Computed values

trigonal Li<sub>2</sub>LaAs<sub>2</sub> (P-3m1) by r2SCAN -> density 4.32 g/cm³, energy above competing phases 146 meV/atom, cohesive energy 3.61 eV/atom, states at Fermi level 0.76 per eV per atom
tetragonal Li<sub>5</sub>AlO<sub>4</sub> (P-4m2) by PBEsol -> formation energy -2.21 eV per atom
Ba3Sb2 (Cmcm) by r2SCAN -> magnetic moment 0.00 μB per atom
hexagonal LiSrAs (P-6m2) by r2SCAN -> volume 24.1 Å³ per atom; vs measured: LiSrAs (Pnma): volume = 23.13 Å³/atom (295 K, diffraction)
orthorhombic CsTl<sub>4</sub>F<sub>5</sub> (Ama2) by PBE -> volume 25.6 Å³ per atom
orthorhombic La<sub>2</sub>RhAu (Amm2) by r2SCAN -> volume 25.7 Å³ per atom
rhombohedral AlSbO<sub>3</sub> (R-3) by r²SCAN+rVV10 -> magnetic moment 0.00 μB per atom
cubic WRu<sub>2</sub>Be (Fm-3m) by r2SCAN -> bulk modulus 291 GPa
rutile TiO<sub>2</sub> by HSE06 -> calculated band gap 3.38 eV; vs measured: band gap = 3.0 eV (rutile, direct)
orthorhombic BaHfSe<sub>3</sub> (Cmcm) by r²SCAN+rVV10 -> density 6.81 g/cm³, energy above competing phases 36 meV/atom, cohesive energy 5.31 eV/atom
Ti3MoSn2B4 (P-6m2) by PBE -> density 6.69 g/cm³, energy above competing phases 78 meV/atom, cohesive energy 6.00 eV/atom, states at Fermi level 0.45 per eV per atom
Na4Fe3F12 (P1) by r²SCAN+U -> volume 12.6 Å³ per atom